AgTlO2 (R-3m): theory against experiment

Lattice constant c. Calculations give 19.2 Å with r²SCAN. Measurements give 18.818 Å (3-layer polytype, powder).

Lattice constant a. Calculations give 3.427 Å with r²SCAN. In the lab it is 3.568 Å (3-layer polytype, powder).